[HISS] triclinic InSb3S2Te4 (space group P1, No. 1), 2D sheet, 1 monolayer: mean electron effective mass = 0.48 electron masses
[HISS] Cu2CdSnTe4 (space group I-42m), Ca substituting for Cd, 1 in 4: computed widest gap near the Fermi level = 1.208 eV, computed gap between filled and empty levels = 1.208 eV
[r²SCAN+SOC] tetragonal Ti3AuAl2 (space group P4/mmm, No. 123), (1 1 0) face, d_slab = 8.0 Å: computed band gap = 0.00 eV
[r²SCAN+D4] orthorhombic CuBiS2 (space group Fdd2, No. 43), (0 1 0) face, d_slab = 9.7 Å (remark: doubtful: the cells may differ in a second way, such as a distortion that only some of them made, so their differences needn't come from the stated change): ionization potential = 4.62 eV
[MACE-MPA-0 (machine-learned potential)] monoclinic CaPb2SnTe2S2 (space group P2/m, No. 10) (remark: doubtful: the cell and its end members may not have kept one structure): energy of mixing from CaPb2SnTe4 and CaPb2SnS4 in the P2/m structure = 71.01 meV/atom
[vdW-DF3-opt1] tetragonal HfZrNb2Si2 (space group I4mm, No. 107), (1 0 0) face, d_slab = 7.6 Å: work function = 4.18 eV
[HSE06] tetragonal perovskite strontium hafnate, Na_Hf defect, Na doping level: 25%: computed widest gap near the Fermi level = 2.840 eV, computed gap between filled and empty levels = 0.000 eV, net spin moment of the cell = 3 μB, largest spin moment on one atom = 0.474 μB [lab value: undoped SrHfO3 (cubic perovskite, Pm-3m): band gap 6.1 eV]
[PBEsol] orthorhombic K4AgAu3C8 (space group Fmmm, No. 69): mean electron effective mass = 0.29 electron masses
[r2SCAN] Cd2HgSSe2 (space group Cmc21): volume = 27.9 Å³ per atom
[r2SCAN] MgAgBi, (110) film, about 12 Å thick: density of states within about 0.2 eV of the Fermi level = 0.177 states/eV per atom
[PBEsol] IrNiCuAl, film, in (110) orientation,, thickness: approx. 8 Å: work function = 4.96 eV
[HSE03] CoPt2 (space group I4/mmm), (110) surface, 5.7 Å film: computed band gap = 0.00 eV
[r2SCAN] antiperovskite Ce3AlC: density of states within about 0.4 eV of the Fermi level = 1.354 states/eV per atom, spin polarisation near the Fermi level = 54.21 %, largest spin moment on one atom = 0.692 μB
[AM05] cubic PtCu3 (space group Pm-3m, No. 221), Cr_Pt defect, substituted fraction x = 1/8 (remark: doubtful: it includes the strain energy of another functional's geometry): substitution energy = 1.58 eV
[r2SCAN] rhombohedral KPrO2 (space group R-3m, No. 166): density of states within about 0.2 eV of the Fermi level = 1.266 states/eV per atom, mean Fermi velocity = 0.463 10⁵ m/s, spin polarisation near the Fermi level = 100 %, largest spin moment on one atom = 1.841 μB
[SevenNet-0 (machine-learned potential)] orthorhombic Pd2Au3In (space group Fddd, No. 70), neutral Au_i defect, 36-atom cell, chemical potentials of the pure elements: formation energy = 2.56 eV
[SCAN+rVV10] rhombohedral CsHSe (space group R3m, No. 160), neutral V_H defect, 36 atoms per supercell: net spin moment of the cell = 1 μB, largest spin moment on one atom = 0.511 μB
[vdW-DF2] PtAg3 (space group Pm-3m), Al substituting for Pt, 1 in 8: density of states within about 0.4 eV of the Fermi level = 0.267 states/eV per atom
[PBEsol] DyAl (space group Pm-3m), (110) surface, 5.0 Å film (remark: doubtful): density of states within about 0.2 eV of the Fermi level = 3.800 states/eV per atom
[HSE06] tetragonal MgZr2Mo (space group P4/mmm, No. 123), neutral Mo_Mg defect, 32 atoms per supercell: density of states within about 0.4 eV of the Fermi level = 0.778 states/eV per atom
[TM] SrPtTeO6 (space group P312), (11-20) surface, 7.9 Å film: electron affinity = 5.06 eV
[PET-OMat-S (machine-learned potential)] Ta4MoSSe9 (space group Cm), Sb substituting for Se (site 9 of 9), 1 in 27 (remark: doubtful: it includes the strain energy of another functional's geometry): substitution energy = 1.44 eV
[B3PW91] tetragonal K2CaCdSb2 (space group P-4m2, No. 115), Sn_Sb defect, substituted fraction x = 1/8: net spin moment of the cell = 1 μB, largest spin moment on one atom = 0.305 μB
[optB88-vdW] rhombohedral Co3Cu2 (space group R-3m, No. 166): net magnetic moment = 0.92 μB per atom
[optPBE-vdW] Fr4OCl2, film, in (100) orientation,, thickness: approx. 14 Å, indexing: ordered cell, substitution: Rb for outermost Fr: ionization potential = 2.38 eV
[r2SCAN] rhombohedral InSbO3 (space group R3m, No. 160) (remark: doubtful): hole mass (harmonic mean over directions) = 1.944 m_e
[r2SCAN] monoclinic MnCu2O5 (space group C2/m, No. 12), neutral V_Cu defect (4-fold site), 32-atom cell, chemical potentials of the pure elements (remark: doubtful): formation energy = 2.10 eV
[rVV10] TaSnS4 (space group P21/m): lowest optical phonon at the zone centre (negative if imaginary) = 42.82 cm⁻¹
[HSE06] trigonal BaCu2Se2 (space group P-3m1, No. 164), (11-20) face, d_slab = 6.3 Å: computed band gap = 1.94 eV [lab value: BaCu2Se2 (Pnma): optical gap 1.8 eV (roughly, at room temperature, by optical transmission and diffuse reflectance, on a polycrystal)]
[WC] cubic Ti4FeRu3Al8 (space group P-43m, No. 215) (remark: doubtful: it includes the strain energy of another functional's geometry): energy of mixing from TiRuAl2 and TiFeAl2 in the F-43m structure = 2.462 meV/atom
[PBEsol] trigonal NbMoN (space group P3m1, No. 156): computed band gap = 0.00 eV
[r2SCAN] monoclinic Sc2Pd3Au4 (space group C2/m, No. 12), (0 0 1) face, d_slab = 8.0 Å: density of states within about 0.2 eV of the Fermi level = 0.391 states/eV per atom